Computed values

* rhombohedral AlTiO₃ (R-3, No. 148): DFT (r2SCAN) shear modulus 124 GPa, Young's modulus 318 GPa
* ZnTa2O6 (P42/mnm): DD-RSH-CAM with spin-orbit coupling calculated band gap 5.47 eV; vs observed: ZnTa2O6 (Pbcn): band gap 4.36 eV
* Tl2TiO3 (Pnma): hybrid DFT (HSE06) calculated band gap 2.88 eV
* orthorhombic Sn₃GeO₈ (Immm, No. 71): DFT (r2SCAN) density 6.75 g/cm³, energy above competing phases 34 meV/atom, cohesive energy 4.81 eV/atom
* monoclinic ZnGa₂Se₄ (C2, No. 5): hybrid DFT (HSE06) calculated least direct gap 2.36 eV, calculated band gap with spin-orbit coupling 2.22 eV; vs observed: ZnGa2Se4 (defective stannite, I-42m): band gap 2.44 eV (single crystal, 0 K, temperature-dependent optical absorption); ZnGa2Se4 (phase not stated): band gap 2.2 eV (298 K, approximate value)
* tetragonal KCoO₂ (P4/nmm, No. 129): r2SCAN+U formation energy -1.44 eV/atom
* monoclinic NaSrSbO₄ (P2₁/c, No. 14): DFT (r2SCAN) hole self-trapping energy 0.93 eV, depth of the self-trapped hole's level 2.23 eV
* monoclinic ScV₃O₉ (C2/c, No. 15): DFT (r2SCAN) depth of the self-trapped hole's level 1.48 eV, hole self-trapping energy 0.60 eV